Simulation summary

* rhombohedral CoCrO3 (R3c), transition: Curie: r2SCAN+rVV10 fit to orders Curie-Weiss temperature from energy mapping 171 K, spin-wave bandwidth (total-energy mapping method) 50 meV, D_sw (energy-mapping method) 65 meV Å²
* triclinic TlSr2PoO6 (P-1): r²SCAN volume 15.2 A^3/atom
* cubic PdCuZn2 (Fm-3m): r²SCAN volume 13.3 A^3/atom
* tetragonal HoRh2Si2 (I4/mmm): r²SCAN ΔE_f -1.19 eV/atom
* orthorhombic FeCo3 (Immm): r²SCAN volumetric mass density 8.64 g/cc, energy relative to the most stable decomposition products 12 meV per atom, E_coh 4.81 eV/atom, density of states at the Fermi level 0.74 per eV per atom
* bunsenite (nickel oxide): r2SCAN+rVV10 net spin moment 0.00 μ_B/atom
* monoclinic YTi6Cl16 (P2/m): r2SCAN+rVV10 (remark: the magnetic order is undecided) net spin moment 0.00 μ_B/atom
* Hf2Zr3Ge3 (P63/mcm): r²SCAN ΔE_f -0.82 eV/atom
* tetragonal MgZnS2 (P4_12_12): GGA-PBE volumetric mass density 2.82 g/cc, energy relative to the most stable decomposition products 41 meV per atom, E_coh 3.27 eV/atom
* MnCoSi2 (P21): r²SCAN ΔE_f -0.36 eV/atom
* La10Pb5I2 (Cm): r²SCAN volumetric mass density 7.67 g/cc, energy relative to the most stable decomposition products 9 meV per atom, E_coh 4.18 eV/atom, density of states at the Fermi level 0.58 per eV per atom
* cubic CsTiO2 (Fd-3m), double counting: fixed, kelvin: 600: PBEsol+DMFT at 600 K with a fixed double counting, paramagnetic DMFT bandgap E_g in the PM phase 0.0 eV, DMFT mass enhancement 2.0, linear specific-heat coefficient γ (DMFT, per f.u.) 19.5 mJ/(mol K²), DMFT long-time local moment along one axis in the paramagnetic state, maximum over sites 0.6 Bohr magnetons, largest DMFT instantaneous on-site magnetic moment (z component) 1.42 Bohr magnetons
* NbBr4 (Cc): r2SCAN+rVV10 ΔE_f -1.01 eV/atom
* monoclinic MnH2P2O5 (C2): PBEsol+U+V (U and V by linear response) PBEsol+U+V max. site moment 4.08 Bohr magnetons
* cubic chromium(III) telluride (Ia-3): r²SCAN maximum magnetic moment on an individual atom 3.27 Bohr magnetons, μ_0M 0.53 T, magnitude of the spin polarization at the Fermi level 100 %, lowest energy among non-FM spin configurations, referenced to FM 63 meV per magnetic atom; vs experiment: Cr2Te3 (P-31c): net moment 0.8 μB/atom (from magnetisation measurements); Cr2Te3 (trigonal, Cr-deficient NiAs-type, P-31c): ordered moment 2.6 μB (for Cr, neutron diffraction)
* AgSrBiTe3 (Cmcm): HSE theoretical E_g 1.58 eV